We ran r2SCAN+rVV10 on BiRhTe (P2_13, No. 198) and found that its density is 10.45 g/cm3, its formation energy with respect to competing phases is -80 meV/atom and its E_coh per atom is 4.06 eV/atom. In the lab, BiRhTe (pyrite type) shows a density of 10.61 g/cm³ (298 K, X-ray density). We ran r²SCAN on Ti3ZnC2 (P63/mmc) and found that its r2SCAN λ⟨ω²⟩ with spin-orbit correction where applied is 379 meV² and its Allen–Dynes logarithmic average frequency is 17.7 meV. We ran r²SCAN on MgHg2Se3 (Imm2, No. 44) and found that its modulus of rigidity is 15 GPa and its modulus of elasticity is 40 GPa. We ran r²SCAN on MgRu4Si3 (P4/mmm, No. 123) and found that its magnetic moment per atom is 0.00 μ_B/atom. We ran r²SCAN on the (111) surface of SrTi2O5 (Pnma, No. 62) and found that its E_surf is 0.94 J m-2. When BaSrPb2O6 (Pmc21) is calculated with DD-RSH-CAM with spin-orbit coupling, the offset of the lowest direct gap above the band gap calculated with DD-RSH-CAM is 0.00 eV. We ran r2SCAN+rVV10 on double perovskite NaLa2TaO6 and found that its calculated energy gap is 4.54 eV. We ran r²SCAN on HfCoSi (Pnma, No. 62) and found that its average volume per atom is 14.3 Å^3/atom. When MgGeTeO6 (P-31c, No. 163) is calculated with r²SCAN, the phononic thermal conductivity κ_ph parallel to the crystallographic a axis at 300 K from the BTE at the r2SCAN level is 14.70 W/mK, the lattice thermal conductivity along the b axis at 300 K (BTE, r2SCAN) is 14.70 W/mK, the lattice thermal conductivity along the c axis at 300 K (BTE, r2SCAN) is 6.35 W/mK, the phonon mean free path at 50% cumulative lattice thermal conductivity at 300 K (BTE, r2SCAN) is 44.3 nm, the lattice contribution to the thermal conductivity at 300 K (directional average, single isotope per element, r2SCAN + BTE) is 12.32 W/mK and the four-phonon scattering rate of heat-carrying phonons normalized to their total rate at 300 K (Boltzmann equation, r2SCAN functional) is 3.4 %. We ran r²SCAN on cation-ordered wurtzite Zn3WN4 and found that its ion-clamped dielectric constant (r²SCAN) is 6.35. We ran r²SCAN on Ba4AsSBr2 (P2/m, No. 10) and found that its r2SCAN resistivity of a square wire of width 8 nm at 300 K, including any spin-orbit correction is 80.5 uOhm cm, its Drude relaxation time at 300 K (r2SCAN, with any spin-orbit correction) is 16.9 fs, its phonon-limited resistivity at 77 K from the Ziman formula (r2SCAN, including any spin-orbit correction) is 7.61 uOhm cm, its Drude plasma frequency calculated with r2SCAN is 2.77 eV, its r2SCAN phonon-limited temperature coefficient of resistivity α at 300 K with any correction for spin-orbit coupling is 0.346 % per K and its maximum-to-minimum directional resistivity ratio from r2SCAN with any spin-orbit coupling correction is 1.04. When YCu2ScTe4 (P2/m, No. 10) is calculated with AMSET without the carriers' screening of phonons (r2SCAN's bands fitted to HSE06's, with spin-orbit coupling), the relative contribution of polar optical phonons to hole scattering in the pure crystal at 300 K is 99 %, the ratio of the maximum p-type power factor along the best axis to the worst-axis power factor at the same carrier concentration (AMSET, 300 K) is 1.1, the doping-optimised p-type AMSET power factor along the most favourable axis at 300 K is 8.0 μW/(cm K²), the AMSET-predicted p-type electrical conductivity at a carrier density of 10¹⁹ cm⁻³ and T = 300 K is 155 S/cm and the AMSET carrier mobility at a p-type doping level of 10¹⁹ cm⁻³ and T = 300 K is 97 cm²/(V s). When Mg2Pd5Sb (Pbam, No. 55) is calculated with linear response in r2SCAN, the total EPC strength is 0.28. When CsGa3(SeO3)2F6 (P6_3mc, No. 186) is calculated with r2SCAN+rVV10, the E_f is -2.17 eV/atom. When Mg2Si (Fm-3m) is calculated with r²SCAN, the EPC constant λ at a p-type doping level of 0.1 holes/atom (r2SCAN) is 0.20, the logarithmic average frequency of the Eliashberg function α²F(ω) from r2SCAN with 0.1 doped holes per atom is 25.3 meV, the r2SCAN superconducting transition temperature from anisotropic theory with 0.1 holes per atom is 0.0 K and the superconducting T_c at 0.1 holes/atom (r2SCAN) is 0.0 K. We ran r²SCAN on the (010) surface of LuMnGe2 (Cmmm) and found that its E_surf is 1.48 J m-2. We ran r²SCAN on trimolybdenum phosphide (Mo3P) (I-42m, No. 121) and found that its magnetic moment per atom is 0.00 μ_B/atom. We ran r2SCAN0 on rock-salt strontium oxide (Fm-3m, No. 225) and found that its E_f is -2.96 eV/atom. In the lab, it shows a formation enthalpy of -592 kJ/mol (298 K). When ilmenite-type CuVO3 (R-3, No. 148) (temperature: 900, bands: hse06, carriers: holes, doping: 19) is calculated with AMSET without the carriers' screening of phonons (r2SCAN's bands fitted to HSE06's, with spin-orbit coupling), the AMSET thermopower at 900 K for 10¹⁹ cm⁻³ hole doping is 694 μV K⁻¹, the (S²σ)_max for hole doping (AMSET, T = 900 K) is 4.0 μW/(cm K²), the doping-optimised p-type AMSET power factor along the most favourable axis at 900 K is 4.5 μW/(cm K²), the ratio of the maximum p-type power factor along the best axis to the worst-axis power factor at the same carrier concentration (AMSET, 900 K) is 1.5 and the peak p-type ZT at 900 K with an assumed lattice thermal conductivity is 0.34. We ran r²SCAN on Ba2CuOsO6 (I4/mmm, No. 139) and found that its maximum magnetic moment on an individual atom is 0.78 Bohr magnetons, its μ_0M_s is 0.22 T, its magnitude of the spin polarization at the Fermi level is 71 % and its energy of the lowest non-ferromagnetic order relative to the ferromagnetic state is 5 meV per magnetic atom. We ran r²SCAN on MnFeB2 (Pmc2_1, No. 26) and found that its maximum magnetic moment on an individual atom is 2.46 Bohr magnetons, its μ_0M_s is 1.54 T, its magnitude of the spin polarization at the Fermi level is 11 % and its energy of the lowest non-ferromagnetic order relative to the ferromagnetic state is 56 meV per magnetic atom. As measured, MnFeB2 (alloy, Pnma) has a saturation moment per atom of 0.6816 μB (magnetometry). When GeSeS (I2_12_12_1, No. 24) (temperature: 300) is calculated with Boltzmann equation in r2SCAN, the orientationally averaged κ_lat at 300 K from r2SCAN is 4.6 W/mK, the r2SCAN BTE phonon thermal conductivity κ_ph in the direction of poorest heat conduction at 300 K is 3.99 W/mK, the ratio of maximum to minimum directional lattice thermal conductivity at 300 K from the Boltzmann transport equation with the r2SCAN functional is 1.44, the mean phonon Γ/ω at 300 K (r2SCAN BTE) is 0.84 % and the relative coherence contribution to the lattice thermal conductivity at 300 K (BTE, r2SCAN) is 1.13 %. We ran r²SCAN on BaZrTe3 (Pnma, No. 62) and found that its density is 5.91 g/cm3, its formation energy with respect to competing phases is 11 meV/atom and its E_coh per atom is 4.38 eV/atom. We ran HSE on cubic antiperovskite Ca3SnO and found that its calculated energy gap is 0.38 eV. When Ta4MoC4 (I4/m) is calculated with r2SCAN+rVV10, from the Fermi surface, the average plasma frequency is 3.97 eV. We ran r²SCAN on Ba3Ti2O7 (I4/mmm, No. 139) and found that its calculated direct band gap is 2.35 eV. We ran strained cells' stresses (r2SCAN) on PbCu2O2 (C2/c) and found that its longitudinal modulus used as AMSET input is 85 GPa. When chalcopyrite silver gallium selenide is calculated with HSE, the N_v*K* (electrons, HSE06) is 0.9, the smallest principal electron effective mass (HSE06) is 0.12 mₑ, the m_e* (HSE06, heaviest direction) is 0.13 mₑ, the min[E_CB2(k) − E_CB1(k)] for k near the CBM (HSE06) is 1.85 eV, the assured Fermi surface complexity factor for electrons from HSE06 is 0.9 and the assured conduction-band density of states effective mass at the HSE06 level is 0.12 mₑ. We ran r²SCAN on Rb2LiScF6 (Fm-3m, No. 225) and found that its calculated energy gap is 7.58 eV. We ran strained cells' stresses (r2SCAN+rVV10) on AgZnInTe3 (C222_1, No. 20) (temperature: 600, bands: hse06, carriers: electrons, doping: 19) and found that its longitudinal modulus used as AMSET input is 69 GPa. When Hg3TeSe2 (Cc, No. 9) is calculated with HSE, the calculated energy gap is 0.00 eV. When BaPdPtSb2 (P4/nmm) is calculated with r2SCAN, with independent particles, the imaginary refractive index k of the film at 365 nm is 1.85 and the film refractive index at 365 nm is 2.28.